Calculated properties

1. Zr6ZnO (P-1): r2SCAN volume 19.6 Å³ per atom
2. LiNiO2 (C2/c, No. 15): r²SCAN+U (remark: not an altermagnet) spin polarisation of a current along its best direction 0.00 %, largest altermagnetic splitting 0.00 eV, mean altermagnetic splitting 0.000 eV
3. NaLiMn2As2 (P4/nmm), (001) surface: r2SCAN ionization energy 2.33 eV
4. Sc8MnRh7 (Pm-3m, No. 221): r2SCAN volume 16.9 Å³ per atom
5. FeTe4 (P21/c, No. 14): r²SCAN+rVV10 density 7.20 g/cm³, energy above competing phases 48 meV/atom, cohesive energy 3.00 eV/atom, states at Fermi level 0.21 per eV per atom
6. LaNi3Au2 (P6/mmm): PBEsol volume 16.5 Å³ per atom
7. W4Si3 (P4/nmm, No. 129): r2SCAN density 13.61 g/cm³, energy above competing phases 1 meV/atom, cohesive energy 6.76 eV/atom, states at Fermi level 0.21 per eV per atom
8. FrRbKAs(1 0 0) (F-43m, No. 216): r2SCAN (remark: may be polar) surface energy 0.41 J/m²
9. Y3ThSbO5 (Imm2, No. 44): HSE06 (remark: without spin-orbit coupling) calculated band gap 0.21 eV
10. Y2MgO4 (Pbam): r2SCAN magnetic moment 0.00 μB per atom
11. Mg2(SO4)S (I-42d, No. 122): r²SCAN+rVV10 formation energy -1.94 eV per atom
12. SrTi2H6 (Cm, No. 8): r2SCAN volume 10.1 Å³ per atom
13. Ba3RhSe5 (P21/m, No. 11): r2SCAN volume 31.3 Å³ per atom
14. Cu3Sb (Fm-3m, No. 225): r²SCAN+rVV10 density 8.97 g/cm³, cohesive energy 3.59 eV/atom, states at Fermi level 0.254 per eV per atom
15. BaYNiO4 (Pnma, No. 62): HSE06 calculated least direct gap 2.03 eV, density 6.41 g/cm³
16. Ti2Ru2Si (R3m, No. 160): r2SCAN calculated band gap 0.00 eV
17. BaSrMgWO6 (F-43m): r2SCAN formation energy -3.00 eV per atom
18. LaBeGa (P-6m2): r2SCAN volume 21.8 Å³ per atom
19. Mg7Zn2Fe21O39N (Cm, No. 8): r2SCAN volume 10.7 Å³ per atom
20. Ca3TiO5 (Pnma, No. 62): r2SCAN volume 13.5 Å³ per atom
21. La2TbScO6 (P21/m, No. 11), non-spin-polarized: r²SCAN+U formation energy -3.86 eV per atom
22. PdS2O7 (P-4n2, No. 118): vdW-DF-cx volume 15.5 Å³ per atom
23. NaLiHgO2 (P4/nmm, No. 129): r2SCAN bulk modulus 52 GPa
24. ReB2-type MnB2: r2SCAN largest atomic moment 0.60 μB, magnetisation 0.00 T, size of the spin polarisation at Fermi level 0.00 %, lead of parallel spins over the best other order -10.7 meV per magnetic atom; vs measured: MnB2 (AlB2 type, P6/mmm): saturation moment per atom = 0.0633 μB; MnB2 (P6/mmm): ordered moment = 2.6 μB (for Mn, by neutron diffraction)